Calculated properties

* water attack on Si(OCH₂CH₃)₃-OCH₂CH₃ with Si–O bond rupture under aqueous conditions, associative mechanism, in pure water, 3 extra water molecules treated explicitly: ωB97M-V/SMD//B3LYP-D4 (remark: this method missed its lab check) electronic energy change from the isolated reactants to the product complex -47.7 kJ mol⁻¹
* gas-phase reaction C2H6 → C2H5 + H: RPBE//PBE0-D3(BJ) (remark: not checked against measurements) molar enthalpy of reaction at 298 K 395.8 kJ mol⁻¹
* amorphous InGaZnO4 of low density (5.24 g/cm³), In atom (neighbours O at 2.13, 2.18, 2.18, 2.23, 2.25 and 2.31 Å; nearest metal Zn at 3.17 Å; 3.55 Å from the defect) at interstitial H (charge 0; as H on metal; nearest metals Zn at 1.8 Å, In at 2.4 Å, Zn at 2.6 Å, In at 2.7 Å and Zn at 2.8 Å): HSE06 on r2SCAN geometries (remark: a learned potential made the glass; the structure isn't a minimum in HSE06; this method's Ga and In couplings were 30 to 70% too small in two measured radicals; the isotropic part lacks core polarization; this form is never the stable one in HSE06) ¹¹⁵In isotropic hyperfine coupling constant -35.0 MHz, principal hyperfine parameter Aii of ¹¹⁵In (smallest in magnitude) -34.3 MHz, ¹¹⁵In hyperfine coupling tensor principal component (intermediate in magnitude) -35.0 MHz, principal ¹¹⁵In hyperfine coupling constant of greatest magnitude -35.7 MHz
* elementary step CHCHCCHO* + O* → CHCHCCO* + OH* on Cu(111): harmonic transition-state theory on RPBE//rev-vdW-DF2 base-10 logarithm of the per-site forward rate constant in s⁻¹ at 200 °C and unit coverages -1.1, base-10 logarithm of the per-site forward rate constant in s⁻¹ at 300 °C and unit coverages 1.4, base-10 logarithm of the per-site forward rate constant in s⁻¹ at 400 °C and unit coverages 3.2, log10 of the reverse reaction rate per site in s⁻¹ at unit coverages and 300 °C -3.2
* wurtzite AlN with Zn on 16.7% of the cation sites and V on 8.33% of the cation sites, stress-free, one quasi-random Al36Zn8V4N48 cell, single domain: PBEsol (remark: the same calculation in r2SCAN+rVV10 missed its lab check; the gap is narrow, which makes responses unsure) d33 6.6 pm/V, d31 -2.7 pm/V, d15 -2.8 pm/V, effective d33,f of a film clamped by its substrate, along c 4.69 pm/V
* CrB-type strontium monogermanide (space group Cmcm, no. 63), lattice parameters ordered b > a > c: PBEsol length of lattice vector a 4.761 angstrom, cell length b 11.340 angstrom, cell parameter along the c axis 4.136 angstrom; vs experimental value: a = 4.808, b = 11.36, c = 4.169 Å (on the paper's own axes)
* ilmenite modification of LaErO₃, stress σ = 0: r2SCAN+rVV10 (remark: not checked against measurements; the ilmenite-type cell's phonons weren't tested) E − E_perovskite 333.9 meV per formula unit
* aluminum nitride (space group P6₃mc, no. 186), periodically ordered alloy containing 1 Ge_Al per 8 Al lattice sites, B4 parent lattice, cell formula Al₇GeN₈, cell symmetry P3m1, total charge 0, shear plane (101̄0), shear direction [1̄21̄0], all other stresses zero: PBEsol shear force per unit deformed area at 21% shear strain 14.5 GPa, shear force per unit deformed area at 24.5% shear strain 14.9 GPa, shear force per unit deformed area at 26.2% shear strain 14.6 GPa, shear force per unit deformed area at 28% shear strain 14.1 GPa
* Mn + OAc dissociation channel of the isolated Mn(OAc) molecule: r2SCAN-D4//ωB97X-D3(BJ) (remark: not checked against measurements) bond dissociation energy at 0 K 3.92 eV
* hydroxylated monoclinic ZrO₂(1̄11) with 4.5 bridging OH nm⁻², reaction O-[C3H9Si]* + Ru(EtCp)2 → O-Ru(EtCp)* + [C3H9Si]EtCp (Ru(EtCp)2 = bis(ethylcyclopentadienyl)ruthenium) at a full inhibitor layer of (dimethylamino)trimethylsilane (bound by SiMe3(NMe2) + H* → SiC3H9* + C2H7N; 3.0 per nm²), less one molecule per cell,, simulation cell cross-section 1.33 nm²: r2SCAN+rVV10 (remark: not checked against measurements; from a constrained structure, not a true saddle) ΔETS (vs. separated reactants) 4.27 eV, energy barrier with respect to the adsorbed state 5.32 eV
* ZrO₂ in the tetragonal P42/nmc phase with 6.25% germanium substitution on the cation sublattice, polar-phase (111) in-plane lattice, ε∥ = +3%, this phase in its lowest-energy epitaxial orientation, single quasirandom Zr₃₀Ge₂O₆₄ supercell: r2SCAN+rVV10 (remark: the tetragonal cell is distorted, and is tetragonal only on average) effective CN of Ge 4.0, mean Ge bond length 1.798 angstrom, effective CN of Zr 6.3, mean Zr bond length 2.141 angstrom, effective CN of O 3.0, mean O bond length 2.103 angstrom
* a-In₂O₃, O atom (bonded to 4 In; 3.05 Å from the defect) at an O vacancy (charge +2; the missing O was bonded to 3 In; nearest metals In at 2.5 Å, In at 2.9 Å, In at 3.2 Å, In at 3.6 Å and In at 3.8 Å): r2SCAN (remark: such values missed their lab check; a learned potential made the glass; includes a lasting rearrangement of the glass) ¹⁷O quadrupole coupling C_Q (eQV_zz/h) 2.67 MHz, quadrupolar asymmetry 0.72
* heavily doped Ge (Fd-3m) with Al substituting for 1.56% of the host atoms (6.8×10²⁰ cm⁻³), periodic array of neutral dopants, at the undoped r2SCAN lattice, conduction band edge taken at L: r2SCAN (remark: not checked against measurements) spin-orbit correction to the Fermi level's depth below the valence band maximum of the undoped host with rigid bands at the same hole density 0.091 eV
* S at the Rh(111)/α-Al₂O₃(0001) coincidence interface with Al-terminated α-Al₂O₃, solute at the most stable interstitial site, one per 0.75 nm², 3:1 coincidence cell, 30° rotation, Al₂O₃ strained by -2.2% and -2.2%: r2SCAN (remark: not checked against measurements; an idealized interface, with no sites tried inside the Al2O3; the cell's two interfaces act on each other across the thin layer; the host has moments that may be an artifact) segregation energy ΔE_seg from a bulk Rh substitutional site (negative if bound) 0.85 eV
* Mn at the [11̄0]-tilt Σ3 (111) symmetric grain boundary in bcc Mo, substitutional at Mo site, 1.45 solute atoms/nm²: LDA + Landauer transport (remark: the same calculation in r2SCAN missed its lab check on pure metals' clean boundaries; what a magnetic solute adds depends strongly on the functional; the functionals differ on the solute's moment; may not be converged; its magnetic state is unsure) spin-up areal resistance 1.51 fΩ m², spin-resolved specific resistance (spin down) 1.51 fΩ m²
* amorphous Ga-Zn-O with Ga:Zn = 1:2, Zn atom (neighbours O at 1.93, 1.94, 2.00 and 2.29 Å; nearest metal Zn at 2.91 Å; 1.99 Å from the defect) at an O vacancy (charge +1; the missing O was bonded to 1 Ga and 3 Zn; nearest metals Ga at 1.6 Å, Zn at 2.0 Å, Zn at 2.2 Å, Zn at 2.3 Å and Zn at 3.2 Å): HSE06 on r2SCAN geometries (remark: not checked against measurements; a learned potential made the glass; the isotropic part lacks core polarization; this form is never the stable one in HSE06) isotropic ⁶⁷Zn hyperfine coupling constant 27.3 MHz, ⁶⁷Zn hyperfine coupling Axx (smallest-magnitude principal value) 23.4 MHz, intermediate-magnitude principal component of the zinc-67 hyperfine interaction 24.6 MHz, zinc-67 principal hyperfine parameter A of largest magnitude 33.9 MHz
* GaEt3 adsorbed on TiN(111), with a full layer of O in the places of the next N, and H on one O in three, coverage 1.08 per nm², intact: vdW-DF2 (remark: not checked against measurements; an idealized termination) electronic adsorption energy ΔE_ads, exothermic negative -0.86 eV
* pseudomorphic Rh on Ti(0001): rev-vdW-DF2 (remark: the same calculation in r2SCAN+rVV10 missed its lab check on wetting; the slab's magnetism may be an artefact) ΔE per atom for adding monolayer 1 from unstrained bulk metal (< 0 for wetting) -1.02 eV, formation energy per atom of monolayer 2 relative to the unstrained bulk metal 0.84 eV, formation energy per atom of monolayer 3 relative to the unstrained bulk metal 0.18 eV, difference in surface energy between the 1 ML-covered and clean substrate, film atoms referenced to the bulk metal -2.21 J/m2, cohesive energy per atom of the first monolayer on the substrate, including film–substrate bonding, vs. free atoms (positive = bound) 7.13 eV, subsurface burial energy of the first monolayer, per atom (negative if burial is favored) 0.13 eV
* a-SiN:H ([H] = 20 at.%, cell composition Si₄₄N₆₂H₂₆), reaction Si-H + HBr → Si-Br + H2 of one molecule with one Si-H bond, at one Si–H bond of length 1.47 Å chosen for a low saddle-point energy, with nearest neighbours 1 H and 3 N for the attacked atom and 1 Si for the leaving atom: r2SCAN+rVV10 (remark: this method missed its lab check on reaction energies; the glass is a bond-switching model; the molecule splits at another bond first) G(products) − G(reactants) at 25 °C with the by-product in the gas phase and each gas at 1 bar 0.03 eV, G(products) − G(reactants) at 400 °C with the by-product in the gas phase and each gas at 1 bar 0.12 eV, G(products) − G(reactants) at 900 °C with the by-product in the gas phase and each gas at 1 bar 0.21 eV
* gaseous FeBr(CO)4, name: bromotetracarbonyliron: ωB97X-D3(BJ) θ_max(C–Fe–C) 168 deg
* gas-phase reaction Si(NHMe)(NMe2)3 → Si(NMe2)3 + NHMe: CCSD(T)//PBE0-D3(BJ) (remark: not checked against measurements) ΔH_diss(298 K) of the bond 438.5 kJ mol⁻¹
* Au2Bi (space group Fd-3m), r2SCAN structure: r2SCAN + Boltzmann transport with a constant mean free path (remark: not checked against measurements) [ρ(B) − ρ(0)]/ρ(0) (orbital, B ⊥ J, mean of three axes, Bλ = 100 T nm) 2.5 %, [ρ(B) − ρ(0)]/ρ(0) (orbital, B ⊥ J, mean of three axes, Bλ = 1000 T nm) 69 %, longitudinal orbital magnetoresistance Δρ/ρ at Bℓ = 100 T nm, averaged over three axes 1.1 %, longitudinal orbital magnetoresistance Δρ/ρ at Bℓ = 1000 T nm, averaged over three axes 9.8 %
* carbon–tungsten neutral-atom pair in isolation, lowest-lying electronic state obtained: scalar-relativistic r2SCAN energy of the highest occupied orbital at an internuclear distance of 1.1 Å -3.60 eV, energy of the highest occupied orbital at an internuclear distance of 1.2 Å -4.52 eV, energy of the highest occupied orbital at an internuclear distance of 1.3 Å -4.88 eV, energy of the highest occupied orbital at an internuclear distance of 1.4 Å -5.15 eV, energy of the highest occupied orbital at an internuclear distance of 1.5 Å -5.35 eV
* P-doped amorphous SiO2 (PSG) with eight Si atoms for every P atom (simulation cell Si₃₂P₄O₇₄), reaction P=O + NH3 → P(NH2)-OH of one molecule with one P=O bond, at one representative 1.46 Å bond, attacked P with P–O bond lengths of 1.46, 1.55, 1.57 and 1.58 Å, double-bonded O bound to 1 P: rev-vdW-DF2 on r2SCAN+rVV10 geometries (remark: not checked against measurements; the glass is a bond-switching model; other bonds change too) pre-reactive complex energy relative to the separated reactants (free molecule and empty glass) -0.09 eV